{"formula": "CaBiO2Cl", "sg": "P21/m", "case": "(010) surface, 8.2 Å film", "xc": "DFT (PBEsol)", "valence band maximum below the vacuum level [eV]": 5.82}
{"formula": "V2OH4", "sg": "C2/m, No. 12", "xc": "DFT (r2SCAN)", "incompressibility [GPa]": 153}
{"formula": "Pd12Ti3Y", "sg": "P4/mmm, No. 123", "case": "neutral Va_Pd defect (site 2 of 5), relative to the pure elements, supercell of 32 atoms", "xc": "mBEEF", "remark": "doubtful: it includes the strain energy of another functional's geometry", "formation enthalpy [eV]": 2.21}
{"formula": "FeSi-type RuSi", "sg": "P213", "case": "V substituting for Ru, 1 in 16", "xc": "DFT (PBEsol)", "remark": "doubtful", "substitutional energy [eV]": 0.49}
{"formula": "NiTa2O6", "sg": "P42/mnm", "case": "Ag substituting for Ni, 1 in 4", "xc": "DFT (r2SCAN)", "unit-cell parameter a [Å]": 4.750, "c [Å]": 9.198, "mean dopant-site bond length (CN = 6) [Å]": 2.235, "volume change per atom [%]": 2.231}
{"formula": "TaPO5", "sg": "P4/nmm", "case": "neutral Ta vacancy, 28-atom cell", "xc": "r2SCAN+rVV10", "remark": "doubtful: differences from other cells or methods may come from unequal k-meshes, smearings or other settings", "largest local spin magnetic moment μ_spin [μ_B]": 1.856}
{"formula": "θ-tantalum nitride", "sg": "P-6m2, No. 187", "case": "Re_Ta defect, substitution level 1/18", "xc": "DFT (r2SCAN)", "substitutional energy [eV]": 3.77}
{"formula": "Ni3CuSr2Sb4", "sg": "C222, No. 21", "case": "Ag_Ni defect (5-fold site), substitution level 1/9", "xc": "DFT (PBEsol)", "average DOS within approximately ±0.4 eV of the Fermi level [states/eV per atom]": 0.468}
{"formula": "WNb2CN2", "sg": "P-6m2, No. 187", "case": "(11-20) facet, film 5.9 angstroms in thickness", "xc": "DFT (r2SCAN)", "average DOS within approximately ±0.2 eV of the Fermi level [states/eV per atom]": 0.499}
{"formula": "Pu4S3OF4", "sg": "I-42m, No. 121", "xc": "DFT (r2SCAN)", "largest local spin magnetic moment μ_spin [μ_B]": 5.022}
{"formula": "TiSi2 (titanium disilicide)", "sg": "P2_1/m, No. 11", "xc": "PET-OMat-S (machine-learned potential)", "modulus of rigidity (Hill average) [GPa]": 92.32, "VRH Young's modulus [GPa]": 223.6, "Poisson's ratio (Hill)": 0.211, "longitudinal sound velocity vl (polycrystalline) [km s⁻¹]": 7.936, "vt (polycrystal) [km s⁻¹]": 4.804, "Debye characteristic temperature from elastic data [K]": 649.8, "expt.": "TiSi2 (Fddd): shear modulus = 115 GPa, Poisson's ratio = 0.188 (single crystal, Hill average of Nakamura's measured elastic constants), longitudinal speed of sound = 8.63 km/s (at room temperature, from the elastic constants, on a single crystal), transverse speed of sound = 5.34 km/s (at room temperature, from the elastic constants, on a single crystal), Debye temperature = 662 K (single crystal, calorimetric, T^3 term of the specific heat); TiSi2 (orthorhombic, Fddd): Young's modulus = 270 GPa"}
{"formula": "In2CoZr4Hf2", "sg": "Amm2, No. 38", "xc": "BEEF-vdW", "formation energy from the elements [eV atom⁻¹]": -0.20}
{"formula": "ScNi2Zn", "sg": "P4/mmm", "case": "neutral Zn-on-Ni antisite, 32-atom cell, from the pure elements", "xc": "DFT (PBEsol)", "formation enthalpy [eV]": 0.60}
{"formula": "Fe4RuZr5", "sg": "P4/mmm, No. 123", "case": "(110) facet, film 6.7 angstroms in thickness", "xc": "hybrid DFT (HSE06)", "theoretical band gap [eV]": 0.00}
{"formula": "ordered CoIn0.25Al0.75", "sg": "Pmmm, No. 47", "xc": "DFT (PBEsol)", "average DOS within approximately ±0.4 eV of the Fermi level [states/eV per atom]": 0.591}
{"formula": "Y2SbTe", "sg": "R-3m, No. 166", "case": "(11-20) facet, film 8.6 angstroms in thickness", "xc": "DFT (PBEsol)", "surface energy [J m⁻²]": 0.99}